1. Ga2Co5Fe in #139: DFT (r2SCAN) (remark: 76% if the elements aren't told apart) share of the equilibrium shape on its main form of face 41 %
2. Al2Fe3Si3 in #2, Cu at an interstitial site: DFT (r2SCAN) binding energy of one added Cu atom -1.79 eV, volume that one added Cu atom takes up 12.0 Å³, change of the cell's net moment with one Cu atom added 1 μB
3. TbNaSi2O6 in #2: hybrid DFT (HSE06) (remark: 4f levels left out) calculated least direct gap 6.11 eV
4. AgSbTe in #62: r2SCANh calculated band gap 0.21 eV
5. V5Si3B in P63/mcm: DFT (r2SCAN) shear modulus 155 GPa, Young's modulus 376 GPa
6. (100)-oriented Bi2AuPd8 surface in #12: DFT (r2SCAN) adsorption energy of whole CO2 in r2SCAN -0.15 eV
7. Hg3MgSe4 in #215: derived from HSE06, and from the study of doping limits (r2SCAN+rVV10, against HSE06's band edges) span between the two doping limits 1.26 eV
8. Sr2BN2F in #62: DFT (r2SCAN) volume 16.4 Å³/atom; vs experiment: volume = 16.40 Å³/atom (diffraction)